Calculated properties

1. MgSnF6 [C2/m]: rev-vdW-DF2 mean atomic volume 14.5 Å³/atom
2. Rb2PdTe2 [Immm]: r²SCAN mean atomic volume 35.6 Å³/atom
3. LaY2NC2 [P-3m1]: MACE-MPA-0 (machine-learned potential) mean atomic volume 17.2 Å³/atom
4. Mg3Zn3S4Te2 [P3m1]: PBEsol mean atomic volume 23.8 Å³/atom
5. Na2HgSnSSe3 [Cm]: HSE06 mean atomic volume 29.9 Å³/atom
6. In4GaPSb4 [R3m]: HSE06 mean atomic volume 31.9 Å³/atom
7. VCo2Al [Fm-3m]: AM05 mean atomic volume 11.5 Å³/atom
8. AlPO4 [P21], -2.4% biaxial strain in the (001) plane: LDA mean atomic volume 13.7 Å³/atom; vs experimental value: unstrained AlPO4 (P3121): volume 12.89 Å³/atom (diffraction)
9. MnCo7 [Fm-3m]: HSE06 mean atomic volume 12.0 Å³/atom
10. Sc2HgIn [Fm-3m]: SevenNet-0 (machine-learned potential) mean atomic volume 22.5 Å³/atom
11. BaIr2P2 [I4/mmm]: r²SCAN mean atomic volume 20.0 Å³/atom; vs experimental value: volume 19.58 Å³/atom (diffraction)
12. Ga3Al2BAs6 [P3m1], +1.6% (0001) biaxial strain: GFN1-xTB (tight binding) mean atomic volume 21.9 Å³/atom
13. MgZn2CdS2Se2 [Pm]: r²SCAN mean atomic volume 23.3 Å³/atom
14. Mg2Cd3S3Te2 [R3m], [11-20] axis strained uniaxially by +1.6%: PET-OMat-S+D3(BJ) (machine-learned potential) mean atomic volume 27.9 Å³/atom
15. InGaS3 [Cmc21]: PBEsol+D3(BJ) mean atomic volume 21.2 Å³/atom
16. Pt10SiGe [P-1]: r²SCAN+SOC (remark: doubtful: the cells may differ in a second way, such as a distortion that only some of them made, so their differences needn't come from the stated change) mean atomic volume 15.4 Å³/atom